First-principles data

At the HSE06@PBE level, anti-CdCl2-type Cs2O (-1.2% equibiaxial strain in (0001)) shows a calculated minimum direct band gap of 2.950 eV. As measured, unstrained Cs2O (R-3m) has a smallest direct gap of 2.2 eV (powder, 4.2 K, optical absorption).